| compound | symmetry | case | experiment | theory | remark | result |
|---|---|---|---|---|---|---|
| LiI | Fm$\bar{3}$m, cubic | - | volume 27.00 Å³/atom (diffraction) | PBEsol | - | atomic volume 25.7 Å³ per atom |
| AuCu3-type YIn3 | Pm-3m | - | - | PBE | - | density of states N(E) averaged over approximately E$_{F}$ ± 0.2 eV 0.447 states/eV per atom; Fermi-surface average of v$_{F}$ 7.379 10⁵ m/s |
| CaCd2Sb2 | P-3m1 | - | - | PBEsol | - | bulk modulus K 45 GPa |
| GaAlN2 | R3m | - | - | PBEsol | - | lattice parameter a 3.140 Å; lattice constant c 15.38 Å; ρ$_{calc}$ 4.730 g/cm^3; mean nearest-neighbour distance 1.906 Å; minimum distance from N to its nearest neighbors 1.889 Å; longest N bond length in the first coordination shell 1.958 Å |
| HfSiC2 | P3m1 | - | - | PET-OMAD-S (machine-learned potential) | - | Hill shear modulus 53.84 GPa; E$_{VRH}$ 145.8 GPa; C11 272.6 GPa; C12 106.5 GPa; C13 124.5 GPa; C33 244.4 GPa |
| In2GaN3 | P-3m1 | on the lattice of Sc2GaN3 | - | PBEsol | - | mean nearest-neighbour distance 2.174 Å; mean bond length between the In site and its 6 nearest neighbours 2.239 Å |
| Na$_{2}$Zn | I4/mcm, tetragonal | - | - | r2SCAN | - | ρ × λ parallel to the c axis 9.567 10⁻¹⁶ Ω m² |
| B2 CoAl | Pm$\bar{3}$m, cubic | - | - | BLYP | doubtful | Fermi-surface average of v$_{F}$ 2.759 10⁵ m/s |
| A15 Ti$_{3}$Hg | Pm$\bar{3}$n, cubic | - | - | PBEsol | - | density of states N(E) averaged over approximately E$_{F}$ ± 0.2 eV 0.831 states/eV per atom; Hill shear modulus 76.93 GPa; E$_{VRH}$ 193.4 GPa; C11 259.8 GPa; C12 68.86 GPa; C44 66.58 GPa |
| hexagonal InN | - | - | volume 15.39 Å³/atom (diffraction) | PBEsol | - | atomic volume 15.5 Å³ per atom |
| LaYO$_{3}$ | P3m1, trigonal | under an applied pressure of 6 GPa | - | PBE0 | - | theoretical E$_{g}$ (direct) 6.730 eV |
| TaVW2 | P4/mmm | - | - | PBE | - | density of states N(E) averaged over approximately E$_{F}$ ± 0.2 eV 0.812 states/eV per atom; Fermi-surface average of v$_{F}$ 5.518 10⁵ m/s |